First-principles data

- rhombohedral NiO (R-3m), +3% (11-20) biaxial strain: DFT-PBEsol lattice constant a 2.967 Å, lattice constant c 7.303 Å, density 6.899 g/cm³, mean distance to the nearest neighbour 2.060 Å, shortest distance from Ni to its first shell of neighbours 2.060 Å, longest distance from Ni to its first shell of neighbours 2.122 Å [observed: unstrained NiO (NaCl type, rhombohedrally distorted, R-3m): a = 4.18 Å; unstrained NiO (trigonal, R-3m): density = 6.853 g/cm³ (300 K, X-ray density)]
- monoclinic La2Pd2ZnSn (Pc), +1.2% (100) biaxial strain: DFT-r2SCAN volume 24.1 Å³/atom
- cubic GaS (Fm-3m): vdW-DF-cx density of states within about 0.2 eV of the Fermi level 0.415 states/eV per atom, mean Fermi velocity 8.834 10⁵ m/s, energy relative to the R-3m structure 186.6 meV/atom
- rhombohedral CuAlC2O6 (R-3), -0.75% (0001) biaxial strain: DFT-r2SCAN computed band gap 1.80 eV
- cubic SrPbTi2O6 (Fm-3m), fixed BaSrTi2O6 cell: DFT-PBEsol bulk modulus 170 GPa
- cubic TiO2 (Fd-3m), (110)-plane biaxial strain: -2.25%, cell clamped out of plane: DFT-PBEsol electron effective mass 0.89 m_e [observed: unstrained TiO2 (anatase, I41/amd): electron mass = 1 m_e (smallest effective mass, slightly oxygen-deficient)]
- tetragonal ordered TiPtSi0.5Ge0.5 (P-4m2): DFT-PBE (remark: doubtful) electron effective mass 0.54 m_e
- orthorhombic HgBe2S2Se (Imm2): DFT-PBEsol computed band gap 1.14 eV
- WTe2, isolated sheet, in-plane strain: +0.75%, biaxial: PBE+SOC ionization potential 4.43 eV
- theta-Al2O3, 5 GPa: DFT-PBEsol electron effective mass 0.38 m_e
- tetragonal BaPbSr2Hf4O12 (I4/mmm), -0.5% (001) biaxial strain: DFT-r2SCAN lattice constant a 5.801 Å, lattice constant c 16.54 Å, density 8.507 g/cm³, mean distance to the nearest neighbour 2.219 Å, shortest distance from O to its first shell of neighbours 2.048 Å, longest distance from O to its first shell of neighbours 2.086 Å
- nitratine (NaNO3), +1.5% (0001) biaxial strain: PET-OMAD-S (machine-learned potential) volume 12.7 Å³/atom [observed: unstrained NaNO3 (R-3c): volume = 12.48 Å³/atom (293 K, diffraction)]
- La2Y2Si3 (P-6m2), at 1.5 GPa: DFT (LDA) volume 28.9 Å³/atom
- ordered SiAs0.5P0.5, isolated sheet, in-plane strain: -2%, biaxial: DFT-PBE energy relative to the unstrained cell 8.246 meV/atom, mean in-plane stress, positive in tension -2.125 N/m
- rhombohedral HfNbSe4 (R-3m), 6 GPa: DFT-r2SCAN volume 19.5 Å³/atom
- trigonal NbSiC2 (P3m1): DFT-PBE density of states within about 0.2 eV of the Fermi level 0.233 states/eV per atom